Calculated properties

Fe3Al in Fm-3m, (100) surface / DFT-r2SCAN / surface energy per unit area 2.19 J m-2
Y2Pt2O7 (yttrium platinum oxide) in Fd-3m / DFT-r2SCAN / cell volume per atom 12.0 A^3/atom
olivine-type Mg2SiS4 / DFT-r2SCAN / bulk modulus B 60 GPa
Zn3Ga2Te6 (zinc gallium telluride) in C2 / DFT-r2SCAN / bulk modulus B 38 GPa
TaOs3 intermetallic in Pm-3m / DFT-r2SCAN / mass density 20.94 g/cm^3 / energy relative to competing phases 45 meV/atom / cohesive energy per atom 8.23 eV atom⁻¹ / electronic DOS g(E_F) 0.97 per eV per atom
K3Ga2As2 (potassium gallium arsenide) in Immm / DFT-r2SCAN / cell volume per atom 29.6 A^3/atom
Hf2TaSi2 (hafnium tantalum silicide) in P4/mbm / DFT-r2SCAN / mean linear thermal expansion coefficient at 300 K within the full quasi-harmonic approximation (r2SCAN) 6.7 ×10⁻⁶ K⁻¹ / percentage of the positive CTE contribution offset by negative-Grüneisen modes at 300 K (r2SCAN) 0.00 %
GaMo2C MAX phase in P6_3/mmc / DFT-r2SCAN / mass density 8.58 g/cm^3 / energy relative to competing phases 46 meV/atom / cohesive energy per atom 5.55 eV atom⁻¹ / electronic DOS g(E_F) 0.54 per eV per atom [measured: density 8.79 g/cm³ (theoretical density from lattice parameters)]
ScAuGe (scandium gold germanide) in P6_3mc / PBEsol, at 300 K with vibrations / PBEsol volume at 300 K including vibrational effects 18.42 A^3/atom [measured: volume 18.34 Å³/atom (diffraction)]
CuFe2GaTe4 (copper iron gallium telluride) in I-42m, (110)-oriented surface / r²SCAN+rVV10 / surface energy per unit area 0.50 J m-2
BaAgP (barium silver phosphide) in P6_3/mmc / AFQMC on cohesion (against r²SCAN+rVV10) / ΔE_coh (AFQMC − DFT) -0.35 eV atom⁻¹
Ca2PF in Pmmn / DFT-r2SCAN / ΔE_f -2.41 eV atom⁻¹